Simulation summary

Calculations on NaNi2AgF7 (C2/c) with PBE+U yield a largest local magnetic moment (spin contribution) of 1.840 μB.

With DFT-LDA, we obtain for CdI2-type hafnium(IV) selenide (remark: doubtful: the gap is so narrow that the bands may be crossed or inverted) a calculated minimum direct energy gap of 1.244 eV. When HfSe2 (P-3m1) is measured, the smallest direct gap is 2.02 eV (1T, reflectivity).

With HSEsol, we obtain for tetragonal ZrHfSe4 (I-4m2, no. 119) (-1.5% uniaxial deformation along [001]) (remark: doubtful: the step to a band edge, which was taken from another method's bands, may not hold here) a calculated minimum direct energy gap of 0.467 eV.

Calculations on orthorhombic NiCo2Si6 (Immm, no. 71) with GGA-PBEsol yield an a-axis length of 3.760 Å, a b-axis lattice constant of 5.334 Å, a c-axis length of 11.30 Å, a theoretical density of 5.058 g/cm^3 and a mean NN distance of 2.298 Å.

Calculations on hexagonal ReTaS2Te2 (P-6m2, no. 187) with GGA-PBE yield a density of states N(E) averaged over approximately E_F ± 0.2 eV of 0.580 states/eV per atom.

With GGA-PBE, we obtain for Zr2Ge2PBr (P4mm) (on the lattice of Zr2Ge2PCl) a calculated band gap of 0.00 eV.

Calculations on trigonal Zn2Cd4S3Se3 (P3m1, no. 156) with GGA-PBEsol yield an atomic volume of 24.4 Å^3/atom.

With GGA-PBE, we obtain for orthorhombic Al2GaP2As (Imm2, no. 44) an atomic volume of 21.9 Å^3/atom.

Calculations on monoclinic GeSi2 (Cm, no. 8) ((001) biaxial strain, ε = +1.5%) with HSE06@PBE yield a calculated minimum direct energy gap of 1.108 eV.

With rev-vdW-DF2, we obtain for rhombohedral Ge2Sb2STe4 (R3m, no. 160) a ΔH_f of -0.12 eV per atom.

With EAM (force field), we obtain for Ni (Fm-3m) a bulk modulus K of 181 GPa. In the lab, it shows a bulk modulus of 188 GPa (fcc, 0 K).

Calculations on a 2D slab of molybdenum(IV) telluride (+1.6% in-plane uniaxial strain perpendicular to the shortest lattice vector) with GGA-PBEsol yield an average electron effective mass of 0.54 m0.